With r²SCAN+D3(BJ), we obtain for C18H10F2N2O4 (space group P-1) (under 3 GPa pressure) (remark: doubtful: two programs disagree under rVV10) a shortest center-to-vertex distance in the F coordination polyhedron of 1.340 Å and a distance from F to its farthest first-shell neighbor of 1.340 Å.
With GW (G0W0@PBE), we obtain for KSbF6 (space group Fm-3m) a calculated minimum direct energy gap of 10.46 eV.
Calculations on Y2TaNbN4O2 (space group Pm) with DFT-HSE06 yield an a-axis lattice constant of 5.783 Å, a cell parameter along the b axis of 3.640 Å, a c-axis length of 6.145 Å, a ρ_calc of 6.928 g/cm³, an average nearest-neighbour interatomic distance of 2.018 Å and a conventional unit-cell parameter β of 90.26 °.
Calculations on CrCd3 (space group Pm-3m) with MS0 (remark: not the ground state) yield an E_f of 0.16 eV atom⁻¹.
Calculations on ZrTaBSn (space group P3m1) with PET-MAD-S 1.6 (machine-learned potential) yield a C44 of 105.3 GPa, a ν_VRH of 0.225, a vL (polycrystal) of 4.926 km s⁻¹, a polycrystalline shear wave velocity of 2.933 km s⁻¹ and a Debye temperature ΘD from the average sound velocity of 371.0 K.
Calculations on MgIr2Pb2 intermetallic (space group Pmmn) with PET-MAD-S 1.6 (machine-learned potential) yield a cell volume per atom of 20.4 Å^3/atom.
With DFT-PBEsol, we obtain for Ga4N3F3 (space group Cm) a cell volume per atom of 11.1 Å^3/atom.
Calculations on the strontium calcium zinc phosphide SrCaZnP2 (space group Cmc21) with DFT-PBEsol yield an E_f of -1.01 eV atom⁻¹.
Calculations on the magnesium manganese selenide MgMnSe2 (space group P-4m2) ((001) plane strained biaxially by +1%) with DFT-PBEsol yield an a-axis lattice constant of 4.207 Å, a c-axis length of 5.738 Å, a ρ_calc of 3.878 g/cm³, an average nearest-neighbour interatomic distance of 2.533 Å, a shortest center-to-vertex distance in the Mn coordination polyhedron of 2.519 Å and a distance from Mn to its farthest first-shell neighbor of 2.519 Å.
With DFT-r2SCAN, we obtain for the lead titanium oxide Pb2Ti3O8 (space group C2/m) an E_f of -2.75 eV atom⁻¹.
With DFT-PBEsol, we obtain for In6BP2Sb5 (space group R3m) an E_f of 0.16 eV atom⁻¹.
With OFR2, we obtain for Ti3C2 (space group P-3m1) a density of states within about 0.2 eV of the Fermi energy of 0.659 states/eV per atom.
With HISS, we obtain for C16H24B2P2 (space group P-1) a calculated minimum direct energy gap of 5.445 eV.
With rVV10, we obtain for C18H8B2N4O4 (space group P-1) (remark: doubtful) an average electron effective mass of 2.55 m_0.
Calculations on Pb2ZnS2Se (space group Cmc21) ((001) plane strained biaxially by -0.5%) with DFT-r2SCAN yield a reciprocal of the direction-averaged inverse hole effective mass of 0.751 m_0, a ΔE vs. the undeformed cell of 0.339 meV/atom and a ⟨σ∥⟩ (tension positive) of -0.350 GPa.
With PET-OMat-S (machine-learned potential), we obtain for the iron silicide Fe5Si (space group P-62m) (remark: without LO-TO splitting) a maximum zone-center phonon frequency (no LO-TO splitting) of 354 1/cm.
Calculations on the magnesium aluminum vanadium oxide Mg2AlVO6 (space group R3) with DFT-HSE06 yield a calculated band gap of 3.57 eV.
Calculations on C14H4S12 (space group P-1) (under 6 GPa pressure) with PBEsol+D3(BJ) yield a calculated band gap of 0.57 eV.
Calculations on hexagonal La2O2S ((0001) plane strained biaxially by +4.5%) with DFT-r2SCAN yield an a-axis lattice constant of 4.237 Å, a c-axis length of 6.689 Å, a ρ_calc of 5.460 g/cm³, an average nearest-neighbour interatomic distance of 2.472 Å, a shortest center-to-vertex distance in the O coordination polyhedron of 2.319 Å and a distance from O to its farthest first-shell neighbor of 2.521 Å. Experiment gives unstrained La2O2S (P-3m1) a density of 5.77 g/cm³. Experiment gives unstrained La2O2S (hexagonal, P-3m1) a = 4.051, c = 6.943 Å.
With DFT-PBEsol, we obtain for Pt3SSe3Te2 (space group Cm) (+2% biaxial (001) strain at constant perpendicular cell length) a density of states within about 0.2 eV of the Fermi energy of 0.333 states/eV per atom, a ΔE vs. the undeformed cell of 11.75 meV/atom and a ⟨σ∥⟩ (tension positive) of 4.312 GPa.
Calculations on UAu2 intermetallic (space group Cmcm) with SevenNet-0 (machine-learned potential) (remark: doubtful: it relaxed to a cell whose proportions differ from the given one's by over 8%) yield a K0 of 95 GPa.
With DFT-HSE06, we obtain for ordered Cd0.75Hg0.25Se0.25Te0.75 (space group P3m1) an E_f of -0.54 eV atom⁻¹.
Calculations on the tantalum cobalt telluride TaCoTe2 (space group P21/c) (under 3 GPa pressure) with rev-vdW-DF2 yield a cell volume per atom of 21.0 Å^3/atom. Measurements on TaCoTe2 (P21/c) at ambient pressure find a volume of 22.21 Å³/atom (298 K, diffraction).
Calculations on ZnSiBiSb (space group I212121) with MACE-MPA-0 (machine-learned potential) yield a cell volume per atom of 29.7 Å^3/atom.
Calculations on the strontium zirconium lead oxide Sr2ZrPbO6 (space group Pmma) with TPSS yield an average electron effective mass of 0.40 m_0.
Calculations on C14H12Br4 (space group P-1) (at 1.5 GPa) with r²SCAN+D3(BJ)-ATM yield an average electron effective mass of 0.90 m_0.
With DFT-PBEsol, we obtain for HfNi4Cd intermetallic (space group F-43m) (remark: without LO-TO splitting) a maximum zone-center phonon frequency (no LO-TO splitting) of 364 1/cm.
With DFT (LDA), we obtain for In2S2Te (space group R3m) (ε_[0001] = -0.75%, uniaxial) a density of states within about 0.2 eV of the Fermi energy of 0.254 states/eV per atom.
With vdW-DF-cx, we obtain for ordered Zr0.25Hf0.75Si0.75Ge0.25 (space group Pm) an E_f of -0.85 eV atom⁻¹.
Calculations on Ti3Mo4 intermetallic (space group I4/mmm) with HSEsol yield a density of states within about 0.2 eV of the Fermi energy of 0.737 states/eV per atom.
With DFT-HSE06, we obtain for Ba2VInAl2S8 (space group P-42m) (in the Sr2VInAl2S8 lattice) a C44 of 12.82 GPa, a largest single-site spin moment (m_max) of 1.815 Bohr magnetons, a ν_VRH of 0.318, a vL (polycrystal) of 4.479 km s⁻¹, a polycrystalline shear wave velocity of 2.313 km s⁻¹ and a Debye temperature ΘD from the average sound velocity of 263.9 K.
With PET-OMat-S (machine-learned potential), we obtain for Ge2Bi2Te5 (space group P1) (P1 order with 44% unlike pairs) a cell volume per atom of 33.8 Å^3/atom.